{"formula": "fluorite-type platinum dialuminide", "sg": "Fm-3m, cubic", "xc": "HSE12s", "density of states within about 0.2 eV of the Fermi level [states/eV per atom]": 0.337, "mean Fermi velocity [10⁵ m/s]": 11.70}
{"formula": "wurtzite zinc oxide", "sg": "P6_3mc, hexagonal", "lab value": "volume = 11.90 Å³/atom (293 K, diffraction)", "xc": "PET-OMAD-S (machine-learned potential)", "volume [Å³ per atom]": 11.8}
{"formula": "trigonal BaTa2F6", "sg": "P-31m, trigonal", "xc": "HSE06", "theoretical band gap [eV]": 0.47}
{"formula": "cubic W7Ir", "sg": "Pm-3, cubic", "xc": "LDA", "volume [Å³ per atom]": 15.3}
{"formula": "orthorhombic Cd3ZnSe4", "sg": "Amm2, orthorhombic", "xc": "Stillinger-Weber (force field)", "volume [Å³ per atom]": 26.4}
{"formula": "zinc aluminate spinel", "case": "-2% equibiaxial strain in (110)", "lab value": "unstrained ZnAl2O4 (Fd-3m): volume = 9.44 Å³/atom (diffraction)", "xc": "r2SCAN+D3(BJ)-ATM", "volume [Å³ per atom]": 9.1}
{"formula": "rhombohedral CuSn2Sb", "sg": "R-3m, rhombohedral", "case": "with the lattice vectors of AuSn2Sb", "xc": "r2SCAN", "remark": "doubtful", "Drude plasma energy (in the basal plane) [eV]": 7.167}
{"formula": "rhombohedral Cd2Hg2ZnS5", "sg": "R3m, rhombohedral", "xc": "Stillinger-Weber (force field)", "bulk modulus [GPa]": 72}
{"formula": "Ag2SnGeBr6", "sg": "R3", "case": "-4.5% uniaxial strain along [0001]", "xc": "r2SCAN", "energy relative to the unstrained cell [meV/atom]": 1.956, "uniaxial stress, positive in tension [GPa]": -0.426}
{"formula": "tetragonal TaPt2Ni", "sg": "I-4m2, tetragonal", "xc": "r2SCAN", "density of states within about 0.2 eV of the Fermi level [states/eV per atom]": 0.357, "mean Fermi velocity [10⁵ m/s]": 5.071, "Drude plasma energy (mean over directions) [eV]": 4.402, "Drude plasma energy (in the basal plane) [eV]": 4.297, "Drude plasma energy (along c) [eV]": 4.604, "resistivity times mean free path, ρλ (mean over directions) [10⁻¹⁶ Ω m²]": 15.52}
{"formula": "rhombohedral PdAuCu2", "sg": "R3m, rhombohedral", "xc": "AM05", "density of states within about 0.2 eV of the Fermi level [states/eV per atom]": 0.395, "mean Fermi velocity [10⁵ m/s]": 7.487}
{"formula": "tetragonal AgBiF4", "sg": "I4_1/amd, tetragonal", "case": "+2.4% equibiaxial strain in (001)", "xc": "PBEsol", "volume [Å³ per atom]": 15.4}
{"formula": "tetragonal Co3Zn", "sg": "P4/mmm, tetragonal", "xc": "rev-vdW-DF2", "net magnetic moment [μB per atom]": 1.07}
{"formula": "TiGe3C4", "sg": "R3m", "case": "on the lattice of TiSi3C4", "xc": "r2SCAN", "mean distance to the nearest neighbour [Å]": 1.917, "mean distance from the Ge site to its 4 nearest neighbours [Å]": 1.915}
{"formula": "tetragonal Cs2Na2Mg4SbAs3", "sg": "I4mm, tetragonal", "xc": "PBEsol", "remark": "doubtful", "static dielectric constant": 13.7}
{"formula": "tetragonal RhCuAl3", "sg": "I4mm, tetragonal", "case": "with the lattice vectors of AgCuAl3", "xc": "HSE06", "theoretical band gap [eV]": 0.00}
{"formula": "trigonal Ti2S", "sg": "P-3m1, trigonal", "xc": "PBEsol", "density of states within about 0.2 eV of the Fermi level [states/eV per atom]": 0.547, "mean Fermi velocity [10⁵ m/s]": 2.224, "shear modulus (Hill average) [GPa]": 53.23, "Young's modulus (Hill average) [GPa]": 140.8, "elastic constant C11 [GPa]": 205.0, "elastic constant C12 [GPa]": 77.57}
{"formula": "tetragonal V3TaRu2", "sg": "P4/mmm, tetragonal", "xc": "PET-OMAD-S (machine-learned potential)", "shear modulus (Hill average) [GPa]": 77.99, "Young's modulus (Hill average) [GPa]": 209.7, "elastic constant C11 [GPa]": 312.7, "elastic constant C12 [GPa]": 192.7, "elastic constant C13 [GPa]": 170.2, "elastic constant C33 [GPa]": 334.2}
{"formula": "tetragonal BaMgIn3", "sg": "I-4m2, tetragonal", "case": "-1% equibiaxial strain in (001)", "xc": "HSE06", "remark": "without LO-TO splitting", "highest zone-center phonon frequency [cm⁻¹]": 196}
{"formula": "tetragonal Ta2RhCu", "sg": "P4/mmm, tetragonal", "xc": "PET-OMat-S (machine-learned potential)", "shear modulus (Hill average) [GPa]": 56.02, "Young's modulus (Hill average) [GPa]": 153.0, "elastic constant C11 [GPa]": 298.4, "elastic constant C12 [GPa]": 123.8, "elastic constant C13 [GPa]": 165.0, "elastic constant C33 [GPa]": 215.8}
{"formula": "cubic Ba2ScAuO6", "sg": "Fm-3m, cubic", "xc": "HSE06", "Poisson's ratio (Hill average)": 0.253, "longitudinal speed of sound in a polycrystal [km/s]": 6.045, "transverse speed of sound in a polycrystal [km/s]": 3.476, "elastic Debye temperature [K]": 481.9}
{"formula": "tetragonal PtRh3", "sg": "P4/mmm, tetragonal", "xc": "SCAN+rVV10", "formation energy [eV per atom]": -0.04}
{"formula": "rhombohedral RuPt2Al4", "sg": "R-3m, rhombohedral", "case": "+2% [0001] uniaxial strain", "xc": "HSE12s+SOC", "volume [Å³ per atom]": 15.0}
{"formula": "trigonal InGa3PSb3", "sg": "P3m1, trigonal", "case": "+2% [0001] uniaxial strain", "xc": "PET-OMat-S (machine-learned potential)", "volume [Å³ per atom]": 29.6}